Computed values

L12 Ag3In, (111) facet, 4.8 Å film / DFT (PBEsol) / mean distance to the nearest neighbour: 2.917 Å / distance between the film's outermost nuclei: 2.685 Å / shortest distance between two atoms: 2.914 Å
tetragonal MnO2 (P42nm, No. 102) / DFT (PBE) / largest spin moment on one atom: 2.511 μB [observed: MnO2 (P42/mnm): ordered moment = 2.34 μB (for Mn)]
hexagonal TaSiC2 (P63mc, No. 186) / rSCAN / density of states within about 0.4 eV of the Fermi level: 0.333 states/eV per atom
GaAl3Sb4 (R3m), (11-20) surface, 8.7 Å film / HSE06 hybrid DFT / ionization potential: 5.19 eV